Simulation summary

Calculations on Al2In2PSb3 in #156 with hybrid DFT (HSE06) (remark: without LO-TO splitting) yield a highest Γ-point phonon frequency of 415 cm-1.

With DFT (LDA), we obtain for Cl (elemental chlorine) in #166 (remark: without LO-TO splitting) a highest Γ-point phonon frequency of 495 cm-1. In experiments on Cl (Cmce), the highest zone-centre phonon is 540 cm⁻¹ (15 K, Raman spectroscopy).

Calculations on LiZrSe2 in P-3m1 (-0.75% uniaxial strain along [0001]) with MACE-MPA-0 (machine-learned potential) (remark: without LO-TO splitting) yield a highest Γ-point phonon frequency of 311 cm-1.

Calculations on Cd2SnSiAs4 in I-42m (+3.6% uniaxial strain along [100]) with DFT-PBEsol (remark: without LO-TO splitting) yield a highest Γ-point phonon frequency of 375 cm-1.

With DFT-PBEsol, we obtain for InLa2Si2 in #71 (remark: without LO-TO splitting) a highest Γ-point phonon frequency of 373 cm-1.

With HSE12s, we obtain for Ta2TiIr in Fm-3m (remark: without LO-TO splitting) a highest Γ-point phonon frequency of 275 cm-1.

With hybrid DFT (HSE06), we obtain for NiSi2 (nickel disilicide) in #225 ((001) in-plane biaxial strain of +1%) (remark: without LO-TO splitting) a highest Γ-point phonon frequency of 352 cm-1.

Calculations on Al5AsSb4 in #82 (at 0.5 GPa) with DFT-PBEsol (remark: without LO-TO splitting) yield a highest Γ-point phonon frequency of 331 cm-1.

With DFT-PBEsol, we obtain for NbO2 (niobium(IV) oxide) in #205 (remark: without LO-TO splitting) a highest Γ-point phonon frequency of 550 cm-1.

Calculations on FeAl (iron monoaluminide) in #74 ((001) in-plane biaxial strain of +2%) with hybrid DFT (HSE06) (remark: doubtful: it relaxed to a cell whose proportions differ from the given one's by over 8%; without LO-TO splitting) yield a highest Γ-point phonon frequency of 364 cm-1.

With DFT-PBEsol, we obtain for PS2Sc in #15 (remark: without LO-TO splitting) a highest Γ-point phonon frequency of 404 cm-1.

Calculations on CuRb5Sb2 in #166 with PET-OMat-S+D3(BJ) (machine-learned potential) (remark: without LO-TO splitting) yield a highest Γ-point phonon frequency of 230 cm-1.

Calculations on AlCdCuS3 in #8 with SevenNet-0 (machine-learned potential) (remark: without LO-TO splitting) yield a highest Γ-point phonon frequency of 432 cm-1.

With DFT (r2SCAN), we obtain for Ag2O4SiZn in #121 (remark: without LO-TO splitting) a highest Γ-point phonon frequency of 876 cm-1.

Calculations on SrCa2SSe2 in Immm (-2.4% biaxial strain in the (001) plane) with PET-MAD-S 1.6 (machine-learned potential) (remark: without LO-TO splitting) yield a highest Γ-point phonon frequency of 251 cm-1.

With SevenNet-l3i5 (machine-learned potential), we obtain for HgSeTe3Zn3 in #160 (remark: without LO-TO splitting) a highest Γ-point phonon frequency of 190 cm-1.

With r2SCAN+D3(BJ), we obtain for AgF2K in #194 ((11-20) in-plane biaxial strain of -1.5%) (remark: without LO-TO splitting) a highest Γ-point phonon frequency of 362 cm-1.

With DFT-PBEsol, we obtain for Mo2IrSi3 in P4/mmm (remark: without LO-TO splitting) a highest Γ-point phonon frequency of 374 cm-1.

Calculations on MgHgS2 in R3m (at 1 GPa) with DFT (r2SCAN) (remark: without LO-TO splitting) yield a highest Γ-point phonon frequency of 341 cm-1.

Calculations on GeTiV in #139 with HSEsol (remark: without LO-TO splitting) yield a highest Γ-point phonon frequency of 338 cm-1.

Calculations on LaNiO4 in #2 with DFT-PBEsol (remark: without LO-TO splitting) yield a highest Γ-point phonon frequency of 896 cm-1.

Calculations on kesterite-type CZGeS ((110) in-plane biaxial strain of +1.5%) with DFT-PBEsol (remark: without LO-TO splitting) yield a highest Γ-point phonon frequency of 354 cm-1.

Calculations on Cl6Cs2LiSb in #225 with DFT-PBEsol (remark: without LO-TO splitting) yield a highest Γ-point phonon frequency of 271 cm-1.

With hybrid DFT (HSE06), we obtain for C2TiV in #160 (remark: without LO-TO splitting) a highest Γ-point phonon frequency of 728 cm-1.